Computed values

We ran r²SCAN+rVV10 on Ta2GaC in R3m (remark: doubtful: it includes the strain energy of another functional's geometry) and found that its formation energy is -0.60 eV atom⁻¹.
We ran MS-B86bl on rock-salt InN in Fm-3m (-1.5% uniaxial strain along [110]) and found that its computed band gap is 0.00 eV. In the lab, InN (phase not stated) shows a band gap of 0.7 eV (298 K, low doping, approximate).
When Na$_{2}$SiSeO$_{6}$ in R3 is calculated with r²SCAN, the static relative permittivity is 7.5.
When AlNbO$_{4}$ in Cmmm is calculated with LDA (remark: doubtful: it includes the strain energy of another functional's geometry), the formation energy is -3.16 eV atom⁻¹.
We ran MS1 on chalcopyrite CuGaSe$_{2}$ and found that its computed minimum direct band gap is 0.410 eV. In the lab, it shows a band gap of 1.68 eV (bulk).
When RhAsS in P2$_{1}$3 is calculated with GGA-PBEsol, the atomic volume is 15.9 Å^3/atom.
We ran HSE on InAlGaP$_{2}$Sb in Cm and found that its formation energy is -0.32 eV atom⁻¹.
When La3Au3Sb2AsH3 in R3 is calculated with GGA-PBEsol (remark: doubtful: the gap is so narrow that the bands may be inverted), the electron effective mass m* is 0.66 m0.
When AuZn$_{5}$ in P$\bar{6}$2m (-1% biaxial strain in the (0001) plane) is calculated with HSE, the N(E) within ~0.2 eV of E$_{F}$ is 0.156 states/eV per atom, the strain energy E$_{s}$ is 1.138 meV per atom and the half-trace of the in-plane stress tensor (compression negative) is -1.318 GPa.
When Be$_{3}$ZnSe$_{4}$ in P$\bar{4}$3m (at 10 GPa) is calculated with r²SCAN, the atomic volume is 16.7 Å^3/atom.
We ran MVS on NaMgBN$_{2}$ in I$\bar{4}$m2 (-2.25% uniaxial strain along [001]) and found that its computed band gap is 2.52 eV.
When AgMn2GaSe4 in I-42m is calculated with AM05 (remark: not the ground state), the magnetic moment is 1.25 μB per atom.
We ran mBEEF on zinc-blende Sn$_{0.5}$Ge$_{0.5}$ (-2.25% biaxial strain in the (110) plane) and found that its N(E) within ~0.2 eV of E$_{F}$ is 0.014 states/eV per atom, its strain energy E$_{s}$ is 13.26 meV per atom and its half-trace of the in-plane stress tensor (compression negative) is -3.116 GPa.
We ran r²SCAN on NaBeSb in P$\bar{6}$m2 and found that its wavenumber of the lowest-lying optical phonon at the Brillouin zone centre (negative if imaginary) is 104.0 1/cm.
We ran MACE-MPA-0 (machine-learned potential) on BaSr$_{2}$As$_{2}$ in P$\bar{3}$m1 and found that its incompressibility is 32 GPa.
When gamma-Si3N4 in Fd-3m is calculated with HSE, the computed minimum direct band gap is 4.806 eV. In the lab, it shows a band gap of 4.85 eV (powder, soft X-ray emission and absorption).
When ordered AlP$_{0.6}$As$_{0.4}$ in C2 is calculated with GGA-PBEsol (remark: doubtful), the electron effective mass m* is 0.31 m0.
We ran GGA-PBEsol on Ru$_{2}$Co in P6$_{3}$/mmc (on the lattice of Fe2Co) and found that its mean distance to the closest neighbouring atom is 2.335 Å and its mean Ru-site bond distance (CN = 8) is 2.493 Å.
When Mg2BrI3 in Pm is calculated with rVV10, the atomic volume is 33.0 Å^3/atom.
When W3Ta2C5 in P-6m2 is calculated with r²SCAN, the electrical resistivity at 300 K is 31.6 uOhm cm.
We ran HSE on MgMn$_{3}$SeTe$_{3}$ in C2 (remark: doubtful: it includes the strain energy of another functional's geometry) and found that its formation energy is -0.83 eV atom⁻¹.
We ran N12 on V$_{2}$S$_{3}$ in R$\bar{3}$c (at 4 GPa) and found that its N(E) within ~0.2 eV of E$_{F}$ is 0.455 states/eV per atom.
We ran GGA-PBEsol on ordered Mg$_{0.2}$Cd$_{0.8}$Te in R3m (+0.75% uniaxial strain along [1-100]) and found that its strain energy E$_{s}$ is 0.231 meV per atom and its axial stress under uniaxial loading (tensile positive) is 0.292 GPa.
When CoAlSi in P2$_{1}$/m is calculated with GGA-PBEsol, the lattice parameter a is 4.538 Å, the unit cell dimension b is 3.852 Å, the length of lattice vector c is 4.835 Å, the ρ$_{calc}$ is 4.729 g/cm3, the mean distance to the closest neighbouring atom is 2.304 Å and the angle between the a and c axes of the conventional cell is 108.7 deg.
We ran LDA on V$_{2}$AgPd$_{5}$ in I4/mmm (on the lattice of V2NiPd5) and found that its magnetic moment is 0.42 μB per atom.
When BeO$_{2}$ in Pa$\bar{3}$ (+1% biaxial strain in the (001) plane) is calculated with r²SCAN, the wavenumber of the lowest-lying optical phonon at the Brillouin zone centre (negative if imaginary) is 296.4 1/cm, the mean clamped-ion dielectric constant is 3.517 and the isotropically averaged refractive index n(λ → ∞) is 1.875.
When Hf6CNO in P312 (-3% uniaxial strain along [1-100]) is calculated with LDA, the N(E) within ~0.2 eV of E$_{F}$ is 0.686 states/eV per atom.
We ran PET-MAD-S 1.6 (machine-learned potential) on TaP in I4$_{1}$md (-2.4% uniaxial strain along [001]) and found that its strain energy E$_{s}$ is 5.219 meV per atom and its axial stress under uniaxial loading (tensile positive) is -4.582 GPa.
We ran r²SCAN on PbPtO4 in I41md, tetragonal (on the lattice of SnPtO4) (remark: without LO-TO splitting) and found that its highest Γ-point phonon frequency is 820 1/cm.
We ran HSE on Be3Zn3S5Se in P3m1 (+2% biaxial strain in the (0001) plane, other dimensions held) and found that its computed minimum direct band gap is 3.359 eV.
We ran r²SCAN on IrPtSn$_{4}$ in P4/mmm (remark: doubtful) and found that its ω$_{p}$ ∥ c is 4.807 eV.
We ran SevenNet-l3i5 (machine-learned potential) on ScCo$_{2}$BSi in I4mm (remark: without LO-TO splitting) and found that its highest Γ-point phonon frequency is 549 1/cm.